Relaxed structures from a DFT study of Ni on Y's site in Y3Al5O12 (Ia-3d)

They can include metastable forms and reference structures, such as a clean host or a free molecule. Learned potentials proposed many of the starting structures, and made any amorphous part.

A periodic cell (Al20NiO48Y11, charge +3), relaxed in DD-RSH-CAM with forces of up to 0.11 eV/Å left:
80
Lattice="6.0052 6.0052 -6.0052 6.0052 6.0052 6.0052 6.0052 -6.0052 -6.0052" pbc="T T T"
O 11.805 0.554 -10.172
Al 9.017 -2.974 -9.011
Al 10.58 -0.029 -9.007
Al 9.026 2.97 -9.004
O 13.287 2.441 -8.656
O 9.447 1.191 -8.386
Al 12.115 3.147 -7.578
O 8.44 3.309 -7.218
O 7.76 -0.395 -6.594
O 11.7 1.732 -6.486
O 6.608 -4.23 -6.361
O 12.62 4.239 -6.352
Al 9.193 4.392 -6.09
Al 9.011 -1.492 -6.014
Y 8.797 1.465 -5.953
Y 15.001 4.539 -5.986
Al 17.918 6.025 -5.983
O 6.524 1.766 -5.688
O 7.767 5.48 -5.661
O 10.203 -0.298 -5.453
O 13.785 6.398 -5.408
O 9.74 3.286 -4.861
O 8.45 -2.647 -4.806
O 14.434 2.668 -4.788
Al 5.844 2.938 -4.598
Y 6.007 -3.025 -4.524
Y 12.099 3.022 -4.464
O 6.358 -0.581 -4.218
O 12.352 0.559 -4.2
O 11.652 5.374 -4.209
O 9.45 7.204 -3.686
O 8.598 1.278 -3.59
O 15.404 4.809 -3.602
O 7.287 3.329 -3.54
O 4.785 2.412 -3.347
O 13.221 8.387 -3.344
Al 8.999 -2.867 -3
Y 4.491 -0.002 -3.03
Al 7.474 0.041 -3.005
Y 10.51 0.055 -2.976
Al 9.119 3.02 -2.971
Al 10.514 5.88 -2.984
Y 13.537 6.024 -2.999
O 4.822 -2.401 -2.624
O 10.83 2.429 -2.63
O 13.239 3.597 -2.621
O 9.222 4.832 -2.484
Ni 7.244 6.412 -2.534
O 8.636 -1.147 -2.425
O 2.628 1.218 -2.413
O 6.353 0.619 -1.786
O 5.725 5.352 -1.794
O 11.61 6.548 -1.806
Y 6.006 2.957 -1.472
Al 12.037 3.004 -1.482
Y 11.986 9.014 -1.533
O 8.425 2.666 -1.223
O 3.614 3.381 -1.217
O 9.579 8.67 -1.236
O 4.226 -0.342 -0.606
O 10.205 0.397 -0.57
O 7.719 6.465 -0.546
O 11.38 4.191 -0.367
Y 2.973 1.538 -0.13
Al 6.007 0.019 0.015
Al 8.985 1.528 0.009
Y 8.982 4.504 0.025
Al 11.957 5.961 -0.028
Al 9.008 7.549 -0.002
Al 5.996 5.862 0.065
O 5.367 1.784 0.389
O 6.606 4.165 0.387
O 11.361 10.224 0.356
O 10.178 6.37 0.57
O 9.607 2.638 1.223
Al 6.01 2.964 1.523
O 8.642 4.781 2.429
O 4.78 3.579 2.628
Al 7.507 5.992 3.013
O 6.376 5.421 4.253

A periodic cell (Al20NiO48Y11, net moment 3 μB), relaxed in DD-RSH-CAM with forces of up to 0.14 eV/Å left:
80
Lattice="6.0052 6.0052 -6.0052 6.0052 6.0052 6.0052 6.0052 -6.0052 -6.0052" pbc="T T T"
O 11.855 0.623 -10.152
Al 10.624 0.014 -9.037
Al 9.031 2.981 -9.019
Al 15.011 3.007 -8.995
O 13.226 2.363 -8.55
O 9.427 1.185 -8.447
Al 11.983 3.013 -7.473
O 8.451 3.318 -7.243
O 7.791 -0.376 -6.61
O 6.59 -4.196 -6.397
O 12.595 4.217 -6.352
O 11.396 1.798 -6.349
Al 9.027 4.486 -6.053
Al 8.998 -1.521 -6.018
Al 12.016 0.016 -6
Y 9 1.485 -6.006
Y 15.041 4.513 -5.98
Al 6.067 5.987 -5.996
O 6.567 1.768 -5.691
O 7.815 5.627 -5.638
O 10.233 -0.39 -5.471
O 13.803 6.359 -5.402
O 8.403 -2.65 -4.789
O 14.433 2.66 -4.792
O 9.583 3.373 -4.803
Y 6.025 -3.028 -4.512
Al 5.988 2.958 -4.524
Y 11.986 3.031 -4.496
O 6.367 -0.589 -4.223
O 12.377 0.59 -4.222
O 11.578 5.425 -4.2
O 8.685 1.165 -3.621
O 15.449 4.81 -3.583
O 9.176 7.17 -3.515
O 4.771 2.384 -3.377
O 7.2 3.373 -3.383
O 13.23 8.405 -3.38
Y 4.504 -0.001 -3.005
Al 7.511 -0.002 -3.019
Y 10.511 -0.016 -3.017
Al 3.015 3.003 -3.003
Al 8.946 3.012 -3.025
Al 10.401 5.983 -2.992
Y 13.514 6.003 -3.005
O 4.823 -2.418 -2.651
O 13.224 3.61 -2.651
O 10.774 2.474 -2.646
Ni 7.521 6.374 -2.62
O 8.642 -1.222 -2.415
O 2.625 1.204 -2.418
O 9.147 4.887 -2.381
O 6.387 0.587 -1.801
O 5.851 5.504 -1.845
O 11.595 6.569 -1.818
Y 6.047 2.986 -1.538
Al 12.004 3.021 -1.513
Y 12.022 9.01 -1.519
O 8.426 2.62 -1.197
O 3.605 3.368 -1.222
O 9.625 8.663 -1.206
O 4.241 -0.373 -0.619
O 7.797 6.463 -0.627
O 10.242 0.359 -0.544
O 11.403 4.213 -0.368
Al 5.996 0.002 -0.003
Y 2.961 1.468 -0.019
Al 9.017 1.493 0.012
Y 8.991 4.5 -0.017
Al 11.991 5.995 -0.021
Al 9.041 7.543 0.014
O 6.611 4.221 0.35
O 5.407 1.783 0.363
O 11.435 10.21 0.367
O 10.197 6.36 0.586
O 9.616 2.636 1.207
Al 6.018 2.992 1.48
O 8.648 4.786 2.411
O 4.782 3.54 2.611
Al 7.506 5.991 3
O 6.331 5.387 4.166

A periodic cell (Al20NiO48Y11, charge -1, net moment 2 μB), relaxed in DD-RSH-CAM with forces of up to 0.12 eV/Å left:
80
Lattice="6.0052 6.0052 -6.0052 6.0052 6.0052 6.0052 6.0052 -6.0052 -6.0052" pbc="T T T"
O 11.639 0.654 -10.289
Al 10.609 0.013 -9.039
Al 15 2.992 -9.004
O 13.209 2.431 -8.601
O 9.406 1.194 -8.438
Al 11.992 3.02 -7.493
O 8.432 3.328 -7.236
O 7.799 -0.375 -6.605
O 6.603 -4.199 -6.411
O 11.409 1.806 -6.358
O 12.596 4.218 -6.354
Al 9.006 -1.518 -6.016
Y 9.013 1.486 -6.011
Al 9.009 4.492 -6.041
Y 15.034 4.512 -5.997
Al 6.034 5.998 -5.989
O 6.581 1.773 -5.688
O 7.797 5.631 -5.608
O 10.232 -0.383 -5.458
O 13.809 6.359 -5.4
O 8.41 -2.647 -4.798
O 14.431 2.665 -4.785
O 9.595 3.368 -4.814
Y 6.007 -3.074 -4.507
Al 5.996 2.963 -4.523
Y 11.993 3.017 -4.498
O 6.371 -0.579 -4.217
O 12.366 0.598 -4.212
O 11.609 5.42 -4.207
O 8.684 1.167 -3.622
O 15.422 4.804 -3.576
O 9.284 7.202 -3.539
O 4.774 2.394 -3.38
O 7.212 3.378 -3.386
O 13.219 8.407 -3.376
Y 4.506 -0.002 -3.005
Al 7.515 -0.003 -3.015
Y 10.509 -0.009 -3.008
Al 3.015 3.009 -2.998
Al 8.969 3.025 -3.018
Al 10.432 5.98 -2.996
Y 13.52 6 -3.004
Al 15.021 8.995 -3.014
O 4.795 -2.414 -2.646
O 10.791 2.45 -2.647
O 13.222 3.613 -2.649
Ni 7.604 6.338 -2.584
O 8.646 -1.222 -2.414
O 2.631 1.207 -2.426
O 9.28 4.803 -2.373
O 6.383 0.575 -1.797
O 5.775 5.473 -1.828
O 11.62 6.563 -1.808
Y 6.04 3.03 -1.544
Al 12.009 3.02 -1.512
Y 12.009 9.006 -1.517
O 8.416 2.619 -1.202
O 3.596 3.358 -1.216
O 9.611 8.653 -1.196
O 4.233 -0.375 -0.607
O 10.213 0.358 -0.612
O 7.815 6.426 -0.533
O 11.417 4.207 -0.357
Al 5.999 0.004 -0.001
Y 2.969 1.464 0.017
Al 9.012 1.493 0.002
Y 9.004 4.506 -0.036
Al 6.018 6.016 -0.014
Al 12.006 5.991 -0.009
Al 9.04 7.532 0.036
O 5.421 1.788 0.352
O 6.607 4.215 0.358
O 11.415 10.199 0.359
O 10.224 6.366 0.597
O 9.585 2.647 1.201
Al 6.009 2.994 1.483
O 8.641 4.792 2.418
O 4.787 3.566 2.62
Al 7.5 5.999 3.002
O 6.338 5.385 4.174

A periodic cell (Al20NiO48Y11, charge -2, net moment 1 μB), relaxed in DD-RSH-CAM with forces of up to 0.14 eV/Å left:
80
Lattice="6.0052 6.0052 -6.0052 6.0052 6.0052 6.0052 6.0052 -6.0052 -6.0052" pbc="T T T"
O 11.585 0.623 -10.263
Al 9.003 -2.992 -9.001
Al 10.573 -0.012 -8.982
O 13.241 2.525 -8.631
O 9.388 1.213 -8.435
Al 12.015 3.014 -7.502
O 8.426 3.348 -7.218
O 7.814 -0.354 -6.611
O 6.583 -4.209 -6.404
O 11.408 1.809 -6.368
O 12.593 4.217 -6.349
Al 9.023 -1.489 -6.014
Y 9.019 1.495 -6.006
Al 9.003 4.501 -6.016
Y 15.018 4.515 -5.994
Al 18.008 6 -6.005
O 6.589 1.783 -5.672
O 7.777 5.629 -5.525
O 10.214 -0.358 -5.384
O 13.806 6.371 -5.401
O 8.431 -2.603 -4.797
O 14.43 2.674 -4.784
O 9.609 3.368 -4.81
Y 6.03 -3.036 -4.506
Al 6.003 2.973 -4.509
Y 11.999 3.005 -4.495
O 6.38 -0.57 -4.213
O 12.345 0.611 -4.182
O 11.631 5.434 -4.214
O 8.673 1.182 -3.613
O 15.385 4.805 -3.579
Ni 7.506 6.633 -3.629
O 9.434 7.261 -3.624
O 4.769 2.412 -3.373
O 7.223 3.391 -3.381
O 13.217 8.405 -3.367
Y 4.499 0.007 -3.008
Al 7.519 0.002 -3.002
Y 10.509 0.011 -3.011
Al 8.986 3.033 -2.998
Al 10.446 5.981 -2.989
Y 13.511 6.011 -3.006
Al 9.016 9.009 -2.996
O 4.799 -2.412 -2.64
O 10.805 2.383 -2.641
O 13.204 3.611 -2.646
O 8.663 -1.197 -2.39
O 2.626 1.215 -2.43
O 9.481 4.7 -2.341
O 6.368 0.553 -1.795
O 11.637 6.584 -1.8
O 5.531 5.346 -1.694
Al 11.995 3.014 -1.511
Y 6.025 3.099 -1.537
Y 12.006 8.998 -1.509
O 8.404 2.617 -1.198
O 3.549 3.348 -1.206
O 9.608 8.648 -1.189
O 4.211 -0.362 -0.59
O 10.209 0.366 -0.586
O 7.79 6.387 -0.386
O 11.463 4.212 -0.343
Y 8.989 4.544 -0.093
Al 5.995 0.014 0.001
Y 2.978 1.5 0.034
Al 9.007 1.51 0.015
Al 6.027 6.003 -0.028
Al 12.015 6 -0.008
Al 9.011 7.515 0.033
O 5.429 1.804 0.335
O 6.61 4.203 0.388
O 11.41 10.199 0.362
O 10.245 6.379 0.593
O 9.583 2.669 1.201
Al 6.006 2.989 1.493
O 8.642 4.798 2.45
O 4.805 3.591 2.639
Al 9.018 3.004 2.99
Al 7.495 6.007 3.002
O 6.349 5.395 4.201

A periodic cell (Al20NiO48Y11, charge +5), relaxed in DD-RSH-CAM with forces of up to 0.13 eV/Å left:
80
Lattice="6.0052 6.0052 -6.0052 6.0052 6.0052 6.0052 6.0052 -6.0052 -6.0052" pbc="T T T"
O 11.951 0.542 -10.114
Al 9.051 -2.944 -8.99
Al 10.59 0.02 -9.042
Al 14.996 3.002 -8.981
O 9.416 1.172 -8.474
O 13.133 2.304 -8.492
Al 11.894 2.989 -7.426
O 8.45 3.216 -7.293
O 7.771 -0.391 -6.59
O 7.533 5.496 -6.378
O 6.546 -4.215 -6.341
O 12.561 4.202 -6.348
O 11.367 1.8 -6.237
Al 9.026 4.374 -6.157
Y 14.937 4.508 -6.058
Al 8.978 -1.53 -5.98
Y 8.973 1.45 -6.015
Al 11.967 5.981 -5.967
Al 11.943 -0.001 -5.947
Al 17.847 6.097 -5.872
O 6.539 1.757 -5.675
O 10.205 -0.399 -5.403
O 13.772 6.353 -5.425
O 8.416 -2.703 -4.76
O 14.488 2.639 -4.814
Al 5.612 2.853 -4.766
O 9.325 3.388 -4.747
Y 6.032 -2.96 -4.489
Y 12.121 3.013 -4.483
O 6.362 -0.618 -4.222
O 12.399 0.495 -4.169
O 11.563 5.391 -4.199
O 8.636 1.176 -3.569
O 15.47 4.795 -3.607
O 8.998 7.057 -3.396
O 13.224 8.39 -3.423
O 4.921 2.484 -3.29
Y 10.453 -0.054 -3.07
Y 4.543 -0.069 -2.991
Al 7.471 -0.029 -2.99
Al 9.194 2.822 -2.987
Al 10.413 6.015 -3.034
Y 13.525 5.985 -3.027
Al 15.035 8.931 -3.05
O 7.907 4.779 -2.773
O 10.876 2.369 -2.673
O 4.793 -2.413 -2.638
O 13.268 3.592 -2.623
Ni 7.357 6.487 -2.54
O 8.605 -1.247 -2.425
O 2.727 1.249 -2.445
O 9.282 4.671 -2.411
O 6.348 0.576 -1.77
O 5.833 5.713 -1.809
O 11.571 6.576 -1.832
Y 12.048 8.877 -1.589
Al 12.038 3.009 -1.495
Y 6.054 2.892 -1.423
O 8.402 2.597 -1.289
O 3.622 3.378 -1.192
O 9.641 8.669 -1.244
O 7.866 6.446 -0.795
O 10.215 0.356 -0.609
O 4.155 -0.379 -0.534
O 11.362 4.207 -0.396
Y 2.952 1.528 -0.124
Al 9.061 7.54 -0.06
Al 8.969 1.48 -0.02
Al 11.983 5.953 -0.035
Y 8.999 4.472 0.052
O 6.594 4.231 0.317
O 11.38 10.254 0.303
O 5.357 1.795 0.39
O 10.2 6.394 0.607
O 9.625 2.594 1.168
Al 6.007 3.023 1.484
O 8.695 4.767 2.36
O 4.814 3.61 2.652
Al 7.665 6.045 2.914
O 6.797 5.358 4.395

A periodic cell (Al20NiO48Y11, charge +5, net moment 4 μB), relaxed in DD-RSH-CAM with forces of up to 0.19 eV/Å left:
80
Lattice="6.0052 6.0052 -6.0052 6.0052 6.0052 6.0052 6.0052 -6.0052 -6.0052" pbc="T T T"
O 11.85 0.589 -10.127
Al 9.033 -2.957 -8.974
Al 10.579 -0.033 -9.02
O 13.158 2.448 -8.544
O 9.425 1.152 -8.448
Al 11.908 3.035 -7.442
O 8.446 3.209 -7.293
O 7.768 -0.389 -6.589
O 7.518 5.49 -6.358
O 6.542 -4.205 -6.337
O 11.398 1.788 -6.297
O 12.567 4.214 -6.334
Al 9.018 4.367 -6.158
Y 14.94 4.513 -6.065
Al 8.983 -1.522 -5.987
Y 8.996 1.433 -6.038
Al 11.978 5.984 -5.965
Al 17.818 6.118 -5.858
O 6.539 1.761 -5.664
O 10.228 -0.408 -5.413
O 13.777 6.372 -5.438
O 8.413 -2.672 -4.77
O 14.476 2.641 -4.795
Al 5.564 2.828 -4.769
O 9.284 3.364 -4.746
Y 6.013 -2.945 -4.496
Y 12.159 2.969 -4.495
O 6.355 -0.621 -4.214
O 12.399 0.494 -4.16
O 11.597 5.403 -4.198
O 8.649 1.127 -3.591
O 15.436 4.776 -3.601
O 9.078 7.108 -3.507
O 13.227 8.373 -3.399
O 4.896 2.471 -3.28
Y 10.47 -0.088 -3.086
Al 10.49 6.153 -3.097
Al 8.985 -2.986 -2.986
Y 4.543 -0.052 -2.972
Al 7.472 -0.045 -2.984
Al 9.206 2.723 -3.013
Y 13.546 5.975 -3.019
Al 15.037 8.91 -3.035
O 8.075 4.76 -2.884
O 10.89 2.351 -2.692
O 4.769 -2.406 -2.636
O 13.258 3.589 -2.616
O 9.322 4.676 -2.569
Ni 7.304 6.587 -2.539
O 8.627 -1.237 -2.412
O 2.719 1.244 -2.424
O 6.353 0.579 -1.764
O 5.801 5.512 -1.823
O 11.59 6.606 -1.829
Y 12.057 8.891 -1.561
Al 12.025 3.013 -1.494
Y 5.995 2.921 -1.407
O 8.423 2.651 -1.324
O 3.622 3.365 -1.183
O 9.617 8.634 -1.235
O 7.822 6.413 -0.667
O 10.208 0.369 -0.63
O 4.151 -0.386 -0.52
O 11.338 4.226 -0.415
Y 2.943 1.53 -0.08
Al 8.965 1.499 -0.046
Al 5.982 5.974 0.027
Al 11.98 5.963 -0.022
Al 9.027 7.52 -0.028
Y 8.984 4.501 0.147
O 11.352 10.253 0.321
O 5.35 1.789 0.407
O 6.618 4.196 0.358
O 10.211 6.409 0.632
O 9.598 2.598 1.173
Al 6.017 3.001 1.507
O 8.682 4.77 2.386
O 4.825 3.602 2.669
Al 7.652 6.051 2.94
O 6.787 5.352 4.413

A periodic cell (Al20NiO48Y11, charge +5, net moment 4 μB), relaxed in DD-RSH-CAM with forces of up to 0.13 eV/Å left:
80
Lattice="6.0052 6.0052 -6.0052 6.0052 6.0052 6.0052 6.0052 -6.0052 -6.0052" pbc="T T T"
O 11.928 0.672 -10.114
Al 10.751 0.08 -8.956
Al 9.03 2.974 -9.013
O 13.315 2.791 -8.509
O 9.429 1.099 -8.43
Al 11.904 3.104 -7.424
O 8.491 3.29 -7.215
O 7.764 -0.358 -6.625
O 6.604 -4.213 -6.378
O 11.577 1.71 -6.438
O 12.517 4.249 -6.272
Al 9.172 4.408 -6.072
Y 14.925 4.525 -6.129
Al 8.984 -1.503 -6.039
Y 8.919 1.473 -5.951
O 6.502 1.772 -5.721
O 7.742 5.484 -5.677
O 10.19 -0.356 -5.458
O 13.744 6.34 -5.338
O 8.429 -2.628 -4.809
O 14.481 2.689 -4.805
O 9.731 3.396 -4.773
Al 5.846 2.922 -4.592
Y 6.036 -2.958 -4.545
Y 12.115 2.846 -4.482
O 6.34 -0.572 -4.243
O 12.376 0.536 -4.222
O 11.373 5.421 -4.205
O 8.633 1.248 -3.609
O 15.632 4.788 -3.629
O 9.109 7.196 -3.557
O 7.287 3.281 -3.527
O 4.767 2.378 -3.355
O 13.242 8.391 -3.341
Y 4.487 -0.02 -3.012
Al 7.483 0.02 -3.047
Y 10.515 0.012 -2.998
Al 2.997 2.899 -2.966
Al 9.122 2.994 -2.942
Al 10.252 6.044 -2.893
Y 13.508 6.084 -2.926
Ni 7.509 6.094 -2.777
O 13.277 3.654 -2.681
O 4.788 -2.431 -2.645
O 10.85 2.417 -2.634
O 8.618 -1.205 -2.444
O 2.607 1.185 -2.411
O 9.104 4.833 -2.351
O 11.588 6.549 -1.896
O 6.378 0.595 -1.811
O 5.838 5.31 -1.824
Y 6.015 2.975 -1.479
Al 12.063 3.026 -1.513
Y 12.037 9.076 -1.519
O 9.692 8.684 -1.251
O 8.421 2.607 -1.202
O 3.584 3.36 -1.232
O 7.742 6.643 -0.694
O 4.225 -0.335 -0.596
O 10.175 0.362 -0.561
O 11.404 4.203 -0.388
Al 6.003 0.059 -0.085
Al 11.906 0.058 0.022
Y 2.976 1.535 -0.018
Al 8.961 1.48 0.038
Al 5.921 5.907 0.019
Al 11.969 5.971 -0.04
Al 9.138 7.613 0.004
Y 9.004 4.411 0.076
O 5.422 1.798 0.374
O 6.648 4.222 0.365
O 10.158 6.328 0.522
O 11.326 10.279 0.464
O 9.612 2.602 1.225
Al 6.055 2.998 1.5
O 8.643 4.759 2.424
O 4.835 3.608 2.607
Al 3.118 3.039 2.931
Al 7.504 5.958 3.015
O 6.373 5.406 4.269

A periodic cell (Al20NiO48Y11, charge +1), relaxed in DD-RSH-CAM with forces of up to 0.16 eV/Å left:
80
Lattice="6.0052 6.0052 -6.0052 6.0052 6.0052 6.0052 6.0052 -6.0052 -6.0052" pbc="T T T"
O 11.675 0.683 -10.325
Al 10.659 0.064 -9.073
Al 9.027 2.973 -9.015
O 13.184 2.225 -8.51
O 9.437 1.19 -8.429
Al 11.944 2.988 -7.456
O 8.448 3.324 -7.24
O 7.79 -0.398 -6.588
O 6.603 -4.185 -6.454
O 12.576 4.205 -6.358
O 11.377 1.792 -6.314
Al 8.995 -1.544 -6.004
Al 11.965 0.021 -5.979
Y 8.985 1.485 -6.005
Al 9.005 4.493 -6.037
Y 15.053 4.539 -5.972
Al 6.045 5.996 -6.008
Al 11.985 5.999 -6.001
O 6.566 1.765 -5.695
O 7.803 5.65 -5.627
O 10.231 -0.404 -5.486
O 13.797 6.351 -5.393
O 8.422 -2.713 -4.774
O 14.453 2.675 -4.787
O 9.554 3.38 -4.787
Y 6 -3.087 -4.54
Al 5.985 2.962 -4.532
Y 11.975 3.047 -4.495
O 6.366 -0.603 -4.226
O 12.394 0.582 -4.242
O 11.547 5.419 -4.182
O 8.685 1.139 -3.621
O 15.484 4.823 -3.561
O 4.771 2.375 -3.386
O 7.191 3.338 -3.38
O 13.23 8.41 -3.386
O 9.152 7.17 -3.274
Al 9.041 -2.962 -2.977
Y 4.515 -0.021 -3.006
Al 7.499 -0.018 -3.022
Y 10.509 -0.024 -2.998
Al 8.911 2.95 -3.045
Al 3.035 3.025 -3.009
Y 13.536 6.004 -2.996
Al 10.423 5.954 -2.935
O 4.832 -2.436 -2.666
O 10.749 2.531 -2.654
O 13.229 3.628 -2.667
O 8.612 -1.252 -2.431
O 2.632 1.207 -2.429
Ni 7.706 6.453 -2.41
O 9.025 4.976 -2.333
O 6.022 5.683 -1.891
O 6.387 0.585 -1.795
O 11.609 6.544 -1.791
Y 6.068 2.925 -1.546
Al 12.002 3.044 -1.532
Y 12.047 9.029 -1.516
O 8.424 2.624 -1.206
O 3.614 3.374 -1.229
O 9.653 8.706 -1.193
O 7.867 6.539 -0.664
O 4.23 -0.379 -0.624
O 10.211 0.359 -0.638
O 11.374 4.207 -0.371
Y 2.928 1.456 -0.124
Al 9.01 1.482 -0.006
Y 8.99 4.469 0.033
Al 12.007 5.982 -0.006
Al 9.143 7.598 0.048
O 6.601 4.241 0.318
O 5.4 1.776 0.37
O 11.43 10.212 0.358
O 10.2 6.345 0.604
O 9.59 2.633 1.196
Al 6.019 2.997 1.47
O 8.65 4.782 2.402
O 4.788 3.548 2.607
Al 7.511 5.99 2.994
O 6.339 5.386 4.157

A periodic cell (Al20NiO48Y11, charge +1, net moment 2 μB), relaxed in DD-RSH-CAM with forces of up to 0.12 eV/Å left:
80
Lattice="6.0052 6.0052 -6.0052 6.0052 6.0052 6.0052 6.0052 -6.0052 -6.0052" pbc="T T T"
O 11.499 0.651 -10.341
Al 9.03 2.99 -9.011
Al 10.535 -0.011 -8.937
O 13.2 2.272 -8.586
O 9.396 1.196 -8.397
Al 11.984 2.986 -7.485
O 8.434 3.348 -7.233
O 7.793 -0.377 -6.596
O 6.574 -4.193 -6.387
O 12.595 4.203 -6.369
O 11.4 1.798 -6.34
Al 9.007 -1.517 -6.021
Al 12.027 0.035 -5.99
Y 8.992 1.504 -5.997
Al 8.981 4.506 -6.013
Y 15.028 4.505 -5.997
Al 11.994 5.997 -6.003
O 6.578 1.772 -5.686
O 7.753 5.656 -5.555
O 10.246 -0.381 -5.501
O 13.809 6.35 -5.405
O 8.414 -2.651 -4.788
O 14.441 2.671 -4.772
O 9.567 3.388 -4.783
Y 6.054 -2.916 -4.526
Al 5.993 2.972 -4.53
Y 11.985 3.031 -4.495
O 6.374 -0.603 -4.22
O 12.374 0.597 -4.219
O 11.593 5.41 -4.198
O 8.682 1.146 -3.616
O 15.425 4.803 -3.543
O 9.23 7.174 -3.471
O 4.776 2.393 -3.38
O 7.205 3.373 -3.38
O 13.237 8.42 -3.392
Y 4.505 0.004 -2.987
Al 7.508 -0.013 -3.008
Y 10.508 -0.028 -3.048
Al 3.013 3.006 -2.992
Al 8.941 2.982 -3.026
Al 10.449 5.981 -2.985
Y 13.505 5.999 -3.008
O 4.833 -2.415 -2.662
O 10.759 2.487 -2.646
O 13.217 3.607 -2.645
Ni 7.74 6.371 -2.465
O 8.627 -1.249 -2.421
O 2.627 1.202 -2.411
O 9.164 4.934 -2.331
O 5.942 5.613 -1.952
O 6.382 0.583 -1.795
O 11.62 6.581 -1.812
Y 6.064 2.947 -1.539
Al 11.996 3.019 -1.517
Y 12.024 8.991 -1.525
O 8.432 2.626 -1.194
O 3.616 3.371 -1.219
O 9.611 8.643 -1.202
O 4.209 -0.369 -0.588
O 10.235 0.35 -0.592
O 7.831 6.454 -0.54
O 11.401 4.228 -0.379
Y 2.951 1.473 -0.036
Al 9.019 1.484 0.002
Y 9.002 4.493 0.023
Al 12.007 6.011 -0.02
Al 9.078 7.548 0.066
O 6.593 4.232 0.318
O 11.431 10.208 0.338
O 5.41 1.774 0.37
O 10.232 6.36 0.614
O 9.638 2.608 1.211
Al 6.018 3.002 1.468
O 8.656 4.786 2.397
O 4.785 3.554 2.608
Al 3.026 3.01 3.008
Al 7.515 5.997 2.979
O 6.345 5.385 4.142
Al 6.049 5.959 5.879

A periodic cell (Al20NiO48Y11, charge +1, net moment 4 μB), relaxed in DD-RSH-CAM with forces of up to 0.15 eV/Å left:
80
Lattice="6.0052 6.0052 -6.0052 6.0052 6.0052 6.0052 6.0052 -6.0052 -6.0052" pbc="T T T"
O 11.872 0.637 -10.123
Al 9.012 -2.994 -8.999
Al 10.62 0.004 -9.035
Al 9.025 2.984 -9.02
O 13.22 2.402 -8.558
O 9.432 1.184 -8.443
Al 11.972 3.026 -7.478
O 8.448 3.32 -7.234
O 7.791 -0.373 -6.605
O 6.609 -4.204 -6.378
O 11.41 1.784 -6.373
O 12.594 4.218 -6.352
Al 8.998 -1.518 -6.009
Y 9.019 1.486 -6.032
Al 9.037 4.476 -6.036
Y 15.021 4.529 -5.991
Al 6.069 5.995 -5.991
Al 11.993 5.999 -5.992
O 6.545 1.763 -5.702
O 7.807 5.595 -5.589
O 10.235 -0.381 -5.464
O 13.794 6.369 -5.405
O 8.407 -2.648 -4.783
O 14.446 2.661 -4.794
O 9.632 3.353 -4.802
Al 5.867 2.914 -4.601
Y 6.019 -3.006 -4.508
Y 12.027 3.008 -4.508
O 6.36 -0.578 -4.216
O 12.386 0.587 -4.236
O 11.582 5.423 -4.201
O 8.63 1.237 -3.596
O 15.446 4.807 -3.587
O 7.262 3.289 -3.487
O 9.15 7.165 -3.478
O 4.789 2.397 -3.353
O 13.226 8.405 -3.371
Al 9.006 -2.978 -2.989
Y 4.49 -0.025 -2.992
Al 7.494 0.013 -3.006
Y 10.517 -0.009 -3.01
Al 9.107 3.005 -2.99
Al 10.394 5.97 -3
Y 13.508 6.004 -3.003
O 4.808 -2.405 -2.65
O 10.826 2.433 -2.636
O 13.236 3.611 -2.649
Ni 7.485 6.45 -2.643
O 8.644 -1.192 -2.425
O 2.628 1.21 -2.416
O 9.168 4.814 -2.43
O 5.878 5.443 -1.885
O 6.369 0.607 -1.789
O 11.582 6.556 -1.821
Y 5.992 2.951 -1.465
Al 12.039 3.015 -1.499
Y 12.023 9.021 -1.534
O 8.428 2.625 -1.22
O 3.615 3.362 -1.208
O 9.622 8.684 -1.207
O 7.795 6.468 -0.67
O 4.232 -0.37 -0.609
O 10.249 0.372 -0.532
O 11.402 4.206 -0.374
Y 2.944 1.456 -0.002
Al 9.011 1.5 0.01
Y 8.984 4.502 -0.022
Al 6.015 6.015 -0.002
Al 11.983 5.986 -0.03
Al 9.033 7.547 -0.006
O 6.605 4.216 0.35
O 5.4 1.793 0.377
O 11.415 10.223 0.372
O 10.187 6.365 0.583
O 9.609 2.643 1.205
Al 6.016 2.999 1.498
O 8.637 4.785 2.407
O 4.783 3.56 2.619
Al 7.506 5.998 2.998
O 6.331 5.398 4.17
